First-principles data

| formula | symmetry | system | theory | remark | result | lab value |
|---|---|---|---|---|---|---|
| titanium(IV) sulfide | P-3m1 | - | GFN1-xTB (tight binding) | doubtful: it relaxed to a cell whose proportions differ from the given one's by over 8% | V/N 17.3 Å³ per atom | volume = 19.14 Å³/atom (diffraction) |
| ordered Ge0.5Si0.5C | P63mc | constrained to the TiSiC2 lattice | PBE | - | static εr 11.2 | - |